With DFT-r2SCAN, we obtain for vanadium on the titanium site (8-fold site) in Ti5Si3 (space group P63/mcm) (sublattice concentration 1/30) a density of states within about 0.4 eV of the Fermi level of 0.631 states/eV per atom.
Calculations on palladium on the silver site (Pd_Ag) in Ag2Rh2La3Ge4 (space group Immm) (sublattice concentration 1/6) with PET-OMat-S (machine-learned potential) yield a substitution energy of -1.1 eV.
With TASK, we obtain for a (11-20) slab of Ga2Cu2ScCa (space group P-3m1) (t_film = 6.4 Å) a work function of 3.6 eV.
With DFT-PBEsol, we obtain for LaNi2Ga5 (space group Immm) an energy of formation of -0.6 eV/atom.
Calculations on the (100) surface of SnHg3Se4 (space group I-42m) (15.7 Å film) with DFT-HSE06 yield a calculated smallest direct gap of 0.715 eV.
With MACE-MPA-0 (machine-learned potential), we obtain for Fe5PtPd2Ni2 (space group P4mm) a shear modulus (Hill average) of 77.84 GPa, a Young's modulus (Hill average) of 203.7 GPa, an elastic constant C11 of 296.6 GPa, an elastic constant C12 of 75.09 GPa, an elastic constant C13 of 148.9 GPa and an elastic constant C33 of 259.5 GPa.
Calculations on lanthanum on the calcium site (La_Ca) in Ca2TeF2 (space group I4/mmm) (sublattice concentration 1/10) with WC yield a substitution energy of 1.2 eV.
Calculations on a neutral Ge vacancy (5-fold site) in Sr2MgRh4Ge3 (space group P-4m2) (30-atom cell) with DFT-r2SCAN yield a mean outward shift of the defect site's first shell of neighbours of 0.027 Å and a largest shift of a host atom of 0.240 Å.
With PET-OMAD-S (machine-learned potential), we obtain for neutral antisite aluminum on the titanium sublattice (Al_Ti) in Al5Ti2 (space group I4/mmm) (35-atom supercell, Ti-rich conditions) a defect formation energy of -0.2 eV.
With SevenNet-l3i5 (machine-learned potential), we obtain for CaNiAl (space group Pbcm) a bulk modulus of 67 GPa.
With DFT-HSE06, we obtain for Ti2Co3Ir3 (space group R-3m) a volume of 13 Å³/atom.
With DFT-PBEsol, we obtain for neutral antisite cobalt on the manganese sublattice (Co_Mn) in CoMnSi2 (space group P4/mmm) (32-site supercell, all Δμ = 0 relative to the elemental phases) a defect formation energy of 0.3 eV.
Calculations on half-Heusler BiNiZr with DFT-PBEsol yield a volume of 20 Å³/atom.
With SevenNet-l3i5 (machine-learned potential), we obtain for sulfur on the oxygen site (S_O) (next to 2 Ir) in Ir2Ca2O7 (space group I41/amd) (sublattice concentration 1/28) a substitution energy of 2.4 eV.
Calculations on palladium on the iridium site (Pd_Ir) in L12 Ir3Ta (sublattice concentration 1/24) with DFT-HSE06 yield a density of states within about 0.4 eV of the Fermi level of 0.245 states/eV per atom.
With DFT-PBEsol, we obtain for a (110) slab of Al5RhIr4 (space group P4/mmm) (t_film = 8.5 Å) a surface energy of 2.2 J/m2.
Calculations on a neutral Mg-on-Sc antisite in MgSc2In (space group Fm-3m) (32-atom cell) with r2SCAN+D3(BJ)-ATM yield a density of states within about 0.4 eV of the Fermi level of 0.709 states/eV per atom.
As measured, AlNaSe2 (C2/c) has a volume of 24.88 Å³/atom (diffraction). With DFT-PBEsol, we obtain for AlNaSe2 (space group I4/mcm) a volume of 22 Å³/atom.
With DFT-r2SCAN, we obtain for a (10-10) slab of Zr3C2N (space group P-3m1) (t_film = 8.5 Å) a work function of 4.1 eV.
With PET-MAD-S 1.6 (machine-learned potential), we obtain for platinum on the palladium site (Pt_Pd) (site 2 of 4) in ZnAu2Pd9 (space group P4/mmm) (sublattice concentration 1/36) a substitution energy of 0.1 eV.
Calculations on lead on the antimony site (Pb_Sb) in InCu4Sb (space group F-43m) (sublattice concentration 1/4) with DFT-r2SCAN yield a lattice constant a of 7.179 Å and a change in volume per atom of 0.974 %.
With PBE0, we obtain for gallium on the indium site (Ga_In) in In2AsBi (space group I-42d) (sublattice concentration 1/16) (remark: doubtful) a calculated widest gap near the Fermi level of 1.021 eV and a calculated gap between filled and empty levels of 1.021 eV.
Calculations on a (100) slab of Ga2InP3 (space group C2/m) (t_film = 6.0 Å) with DFT-HSE06 yield a mean distance to the nearest neighbour of 2.332 Å, a distance between the film's outermost nuclei of 4.889 Å and a shortest distance between two atoms of 2.219 Å.
Calculations on a (11-20) slab of SnInBr3 (space group R3c) (t_film = 8.0 Å) with DFT-PBEsol yield an electron affinity of 3.5 eV.